DFT results

At the DFT (r2SCAN) level, Y2AlGe2 (Immm) shows a volume of 21.4 Å³ per atom.
At the DFT (r2SCAN) level, AuRh2S4 (Fd-3m, no. 227) shows a volume of 18.0 Å³ per atom.
According to r2SCAN+U, O4PuRb2 (I4/mmm, no. 139) has a volume of 18.6 Å³ per atom.
Measurements on BiScO3 (C2) find a volume of 13.73 Å³/atom (diffraction). According to DFT (r2SCAN), BiScO3 (P21/c) has a volume of 14.0 Å³ per atom.
According to DFT (r2SCAN), CaPd9Sc2 (P4/mmm, no. 123) has a volume of 16.2 Å³ per atom.
Measurements on AuRbS (Cmcm) find a volume of 29.63 Å³/atom (diffraction). According to r2SCAN+rVV10, AuRbS (Cmcm, no. 63) has a volume of 28.8 Å³ per atom.
According to DFT (r2SCAN), AgNiSn2 (P-3m1, no. 164) has a volume of 19.8 Å³ per atom.
At the DFT (r2SCAN) level, Hf3Ni4P4 (Immm, no. 71) shows a volume of 13.5 Å³ per atom.
According to DFT (r2SCAN), BaGa2SiZn (Imm2, no. 44) has a volume of 21.4 Å³ per atom.
At the r2SCAN+rVV10 level, La4S2SeSn (P2/m, no. 10) shows a volume of 28.5 Å³ per atom.
At the r2SCAN+rVV10 level, C18H38N4O8 (P-1, no. 2) shows a volume of 7.7 Å³ per atom.
At the DFT (r2SCAN) level, Ge2HfLi2Rh2Zr (P-4m2, no. 115) shows a volume of 14.9 Å³ per atom.
At the DFT (r2SCAN) level, BaCaSi (P4/nmm, no. 129) shows a volume of 33.8 Å³ per atom.
According to r2SCAN+rVV10, GePuRbS4 (P-1, no. 2) has a volume of 26.5 Å³ per atom.
According to DFT (r2SCAN), Co8Ge2B3 (Pmmn) has a volume of 9.8 Å³ per atom.
At the DFT (r2SCAN) level, TbAl3 (R-3m) shows a volume of 19.2 Å³ per atom.
According to DFT (r2SCAN), Hf3Zr6O (Cmc21) has a volume of 21.1 Å³ per atom.
At the DFT (r2SCAN) level, Li3Y2PaS6 (C2/m) shows a volume of 20.5 Å³ per atom.
At the DFT (r2SCAN) level, EuF8KPd2 (I422, no. 97) shows a volume of 14.8 Å³ per atom.
According to r2SCAN+rVV10, C8H11ClN4S (P-1, no. 2) has a volume of 9.9 Å³ per atom.
According to r2SCAN+U, I6K3Pu (P21/c, no. 14) has a volume of 45.6 Å³ per atom.
At the r2SCAN+U level, La3MnO6 (Cmc21) shows a volume of 15.9 Å³ per atom.
According to r2SCAN+U, O14Ti11 (P-1, no. 2) has a volume of 10.5 Å³ per atom.
At the r2SCAN+rVV10 level, Dy2Na3Te6Tm (C2/m, no. 12) shows a volume of 30.7 Å³ per atom.